First-principles data

La3AgIn2Te8 (I-42d)
functional: HSE06
calculated smallest direct band-gap energy Eg,dir: 1.99 eV

BeP2 (P41212)
functional: HSE06
calculated smallest direct band-gap energy Eg,dir: 2.18 eV
density ρ: 2.41 g/cc
E_compound − E_competing phases: 18 meV per atom
measured: BeP2 (phase not stated): density 2.49 g/cm³

Ba4RuO6 (R-3c)
functional: HSE06
calculated smallest direct band-gap energy Eg,dir: 1.88 eV

Ca2Cu2OI5 (C2/m)
functional: HSE06
calculated smallest direct band-gap energy Eg,dir: 2.87 eV

Cs2Pt (P63/mmc)
functional: HSE06+D3
calculated smallest direct band-gap energy Eg,dir: 2.31 eV
density ρ: 6.14 g/cc
E_compound − E_competing phases: 229 meV per atom

LiBe2AlGe4S8Cl8 (Cc)
functional: HSE06
calculated smallest direct band-gap energy Eg,dir: 3.73 eV

CsSbTeO6 (Imma)
functional: HSE06
calculated smallest direct band-gap energy Eg,dir: 3.00 eV

rhombohedral KNbO3
functional: HSE06
calculated smallest direct band-gap energy Eg,dir: 4.62 eV

GaN (P42/mnm)
functional: HSE06
calculated smallest direct band-gap energy Eg,dir: 3.16 eV
calculated band gap with SOC: 3.15 eV
measured: GaN (P63mc): band gap 3.4 eV (bulk); GaN (wurtzite, P63mc): band gap 3.4 eV (optical)

SrMg2(PO4)2 (P-3)
functional: HSE06
calculated smallest direct band-gap energy Eg,dir: 6.71 eV
calculated band gap with SOC: 6.70 eV

PF3 (P213)
functional: HSE06
calculated smallest direct band-gap energy Eg,dir: 7.57 eV

HfOS (P4/nmm)
functional: HSE06
calculated smallest direct band-gap energy Eg,dir: 1.96 eV

BaSrErTaO6 (I-4), no spin
functional: r²SCAN+rVV10
remark: 4f levels left out
calculated smallest direct band-gap energy Eg,dir: 4.33 eV

NaZnSb (Pbca)
functional: r²SCAN
calculated smallest direct band-gap energy Eg,dir: 0.58 eV

LiGeNbO5 (P21/c)
functional: HSE06
calculated smallest direct band-gap energy Eg,dir: 5.04 eV
calculated band gap with SOC: 5.03 eV

K8Ba4Y4Se11SI3Br (Pm)
functional: HSE06
calculated smallest direct band-gap energy Eg,dir: 2.78 eV